{"formula": "Ba2SrTeO6", "sg": "R-3, no. 148", "case": "Ag substitutional on Sr (Ag(Sr)), 1-in-4 replacement", "xc": "DFT-HSE06", "theoretical widest band gap in the vicinity of the Fermi level [eV]": 3.366, "total spin moment per cell [μB]": 1, "largest local spin magnetic moment μ_spin [μB]": 0.412}
{"formula": "GaAl2As2Sb", "sg": "Imm2, no. 44", "case": "neutral antisite Al on the Sb sublattice (Al(Sb)), supercell of 30 atoms", "xc": "DFT-HSE06", "theoretical widest band gap in the vicinity of the Fermi level [eV]": 0.744, "theoretical energy of the lowest unoccupied state relative to the highest occupied state [eV]": 0.000}
{"formula": "SiC2N4", "sg": "Pn-3m", "case": "W substituting for Si, 1 in 8", "xc": "sX-LDA", "remark": "doubtful", "theoretical widest band gap in the vicinity of the Fermi level [eV]": 1.976}
{"formula": "sodium scandium indium chloride (NaScIn2Cl6)", "sg": "R3, no. 146", "xc": "DFT-HSE06", "theoretical widest band gap in the vicinity of the Fermi level [eV]": 4.182, "theoretical energy of the lowest unoccupied state relative to the highest occupied state [eV]": 4.182}
{"formula": "Cd6STe5", "sg": "C222", "case": "neutral Cd vacancy (next to 4 Te), 24-atom cell", "xc": "DFT-PBEsol", "remark": "doubtful: it relaxed to a cell whose proportions differ from the given one's by over 8%", "theoretical widest band gap in the vicinity of the Fermi level [eV]": 0.667, "theoretical energy of the lowest unoccupied state relative to the highest occupied state [eV]": 0.000}
{"formula": "MgCdSTe", "sg": "Pmm2", "case": "Bi substituting for Te, 1 in 8", "xc": "r2SCAN+D4", "remark": "doubtful: the cells may be in different spin or electronic states, so their differences needn't come from the stated change", "theoretical widest band gap in the vicinity of the Fermi level [eV]": 0.676, "theoretical energy of the lowest unoccupied state relative to the highest occupied state [eV]": 0.000}
{"formula": "La3CuSiS7", "sg": "P63, no. 173", "case": "Te substitutional on S (Te(S)) (site 2 of 3), 1-in-14 replacement", "xc": "r2SCAN+D3(BJ)-ATM", "theoretical widest band gap in the vicinity of the Fermi level [eV]": 1.922, "theoretical energy of the lowest unoccupied state relative to the highest occupied state [eV]": 1.922}
{"formula": "SrCaSiO4 (calcium strontium orthosilicate)", "sg": "P21/m, no. 11", "xc": "DFT-HSE06", "theoretical widest band gap in the vicinity of the Fermi level [eV]": 6.356, "theoretical energy of the lowest unoccupied state relative to the highest occupied state [eV]": 6.356}
{"formula": "beryllium zinc selenide (BeZn3Se4)", "sg": "P-43m, no. 215", "xc": "HISS", "theoretical widest band gap in the vicinity of the Fermi level [eV]": 3.472, "theoretical energy of the lowest unoccupied state relative to the highest occupied state [eV]": 3.472}
{"formula": "indium gallium phosphide (In2Ga5P7)", "sg": "Cm, no. 8", "xc": "HISS", "theoretical widest band gap in the vicinity of the Fermi level [eV]": 2.460, "theoretical energy of the lowest unoccupied state relative to the highest occupied state [eV]": 2.460}
{"formula": "LaInO3 (lanthanum indate)", "sg": "P63/mmc, no. 194", "case": "Y substitutional on La (Y(La)), 1-in-6 replacement", "xc": "DFT-HSE06", "theoretical widest band gap in the vicinity of the Fermi level [eV]": 3.639, "theoretical energy of the lowest unoccupied state relative to the highest occupied state [eV]": 3.639}
{"formula": "NaLaC2O6", "sg": "Pmc21, no. 26", "xc": "DD-r2SCANH", "theoretical widest band gap in the vicinity of the Fermi level [eV]": 8.730, "theoretical energy of the lowest unoccupied state relative to the highest occupied state [eV]": 8.730}
{"formula": "antiferrodistortive strontium titanate", "lab value": "band gap = 3.22 eV (perovskite, single crystal, 8 K, photoluminescence)", "xc": "DFT (LDA)", "theoretical widest band gap in the vicinity of the Fermi level [eV]": 1.817, "theoretical energy of the lowest unoccupied state relative to the highest occupied state [eV]": 1.817}
{"formula": "chalcopyrite copper aluminum disulfide", "case": "Sn substitutional on Cu (Sn(Cu)), 1-in-10 replacement", "lab value": "undoped CuAlS2 (I-42d): band gap = 3.49 eV (300 K, optical)", "xc": "DFT-PBEsol", "remark": "doubtful: the moment doesn't fit the electron count, so bands are partly filled on this k-mesh", "theoretical widest band gap in the vicinity of the Fermi level [eV]": 1.363, "theoretical energy of the lowest unoccupied state relative to the highest occupied state [eV]": 0.000}
{"formula": "rubidium cadmium chromium chloride (RbCdCrCl6)", "sg": "P312, no. 149", "case": "Mn substitutional on Cr (Mn(Cr)), 1-in-6 replacement", "xc": "HISS", "theoretical widest band gap in the vicinity of the Fermi level [eV]": 2.608, "theoretical energy of the lowest unoccupied state relative to the highest occupied state [eV]": 2.608, "total spin moment per cell [μB]": 19, "largest local spin magnetic moment μ_spin [μB]": 3.888}
{"formula": "Ca3SbBr3", "sg": "Pm-3m, no. 221", "case": "Sn substitutional on Sb (Sn(Sb)), 1-in-4 replacement", "xc": "DFT-HSE06", "theoretical widest band gap in the vicinity of the Fermi level [eV]": 1.941, "theoretical energy of the lowest unoccupied state relative to the highest occupied state [eV]": 0.000}
{"formula": "Ba4N2HBr", "sg": "R-3m, no. 166", "xc": "DFT-HSE06", "theoretical widest band gap in the vicinity of the Fermi level [eV]": 2.000, "theoretical energy of the lowest unoccupied state relative to the highest occupied state [eV]": 2.000}
{"formula": "ilmenite-type zinc metasilicate", "case": "Ge substitutional on Si (Ge(Si)), x_Ge = 7.14%", "xc": "DSH", "theoretical widest band gap in the vicinity of the Fermi level [eV]": 7.346, "theoretical energy of the lowest unoccupied state relative to the highest occupied state [eV]": 7.346}
{"formula": "ordered Ge0.625Si0.375", "sg": "Pm, no. 6", "case": "neutral Si vacancy (V(Si)) (site 2 of 3), supercell of 32 atoms", "xc": "DFT-HSE06", "theoretical widest band gap in the vicinity of the Fermi level [eV]": 0.263, "theoretical energy of the lowest unoccupied state relative to the highest occupied state [eV]": 0.000}
{"formula": "barium lanthanum oxide (BaLa2O4)", "sg": "Cmcm, no. 63", "case": "P substitutional on O (P(O)) (next to 2 Ba and 2 La), x_P = 6.25%", "xc": "DFT-HSE06", "remark": "doubtful", "theoretical widest band gap in the vicinity of the Fermi level [eV]": 1.214}
{"formula": "LiNbO2", "sg": "P63/mmc", "xc": "WC", "theoretical widest band gap in the vicinity of the Fermi level [eV]": 2.170, "theoretical energy of the lowest unoccupied state relative to the highest occupied state [eV]": 1.663}
{"formula": "cesium lithium thallium chloride (Cs2LiTlCl6)", "sg": "Fm-3m, no. 225", "case": "Na substitutional on Li (Na(Li)), 1-in-4 replacement", "xc": "WC", "theoretical widest band gap in the vicinity of the Fermi level [eV]": 3.438, "theoretical energy of the lowest unoccupied state relative to the highest occupied state [eV]": 1.407}
{"formula": "β-Y2Si2O7", "sg": "C2/m", "case": "Bi substituting for Y, 1 in 6", "xc": "DFT-HSE06", "theoretical widest band gap in the vicinity of the Fermi level [eV]": 5.406, "theoretical energy of the lowest unoccupied state relative to the highest occupied state [eV]": 5.406}
{"formula": "GeBi2Te4", "sg": "R-3m, no. 166", "lab value": "band gap = 0.18 eV", "xc": "DFT-HSE06", "theoretical widest band gap in the vicinity of the Fermi level [eV]": 1.046, "theoretical energy of the lowest unoccupied state relative to the highest occupied state [eV]": 1.046}
{"formula": "La2H2Cl3I", "sg": "P3m1, no. 156", "case": "Br substitutional on Cl (Br(Cl)) (site 2 of 3), 1-in-12 replacement", "xc": "vdW-DF-cx", "theoretical widest band gap in the vicinity of the Fermi level [eV]": 3.059, "theoretical energy of the lowest unoccupied state relative to the highest occupied state [eV]": 3.059}
{"formula": "K4OBr2", "sg": "I4/mmm", "xc": "DFT-HSE06", "theoretical widest band gap in the vicinity of the Fermi level [eV]": 2.190, "theoretical energy of the lowest unoccupied state relative to the highest occupied state [eV]": 2.190}
{"formula": "Ga3Al5P5As3", "sg": "Cm", "case": "Cd substituting for Ga (site 3 of 3), 1 in 6", "xc": "DFT-r2SCAN", "theoretical widest band gap in the vicinity of the Fermi level [eV]": 1.292, "theoretical energy of the lowest unoccupied state relative to the highest occupied state [eV]": 0.000}
{"formula": "strontium titanium cobalt oxide (Sr4TiCoO8)", "sg": "Cmmm, no. 65", "case": "neutral O vacancy (V(O)) (next to 1 Co), supercell of 28 atoms", "xc": "ωB97X", "remark": "doubtful: the run may have ended in a false, metastable or unconverged electronic or spin state", "theoretical widest band gap in the vicinity of the Fermi level [eV]": 7.405, "theoretical energy of the lowest unoccupied state relative to the highest occupied state [eV]": 7.405, "total spin moment per cell [μB]": 2, "largest local spin magnetic moment μ_spin [μB]": 1.673}
{"formula": "Ba3W2O9", "sg": "R-3c", "case": "Ir substituting for W, 1 in 4", "xc": "DFT (LDA)", "theoretical widest band gap in the vicinity of the Fermi level [eV]": 1.744, "theoretical energy of the lowest unoccupied state relative to the highest occupied state [eV]": 0.605}
{"formula": "cadmium zinc selenide (CdZn2Se3)", "sg": "I-4m2, no. 119", "xc": "DFT-r2SCAN", "theoretical widest band gap in the vicinity of the Fermi level [eV]": 1.454, "theoretical energy of the lowest unoccupied state relative to the highest occupied state [eV]": 1.454}
{"formula": "α-TeO2", "sg": "P41212", "case": "Re substituting for Te, 1 in 8", "lab value": "undoped TeO2 (α, P41212): optical gap = 3.75 eV", "xc": "DFT-r2SCAN", "theoretical widest band gap in the vicinity of the Fermi level [eV]": 1.488, "theoretical energy of the lowest unoccupied state relative to the highest occupied state [eV]": 1.488}
{"formula": "NaRhSe2", "sg": "R-3m", "case": "Cr substituting for Rh, 1 in 7", "xc": "mBJ", "theoretical widest band gap in the vicinity of the Fermi level [eV]": 1.484, "theoretical energy of the lowest unoccupied state relative to the highest occupied state [eV]": 1.484}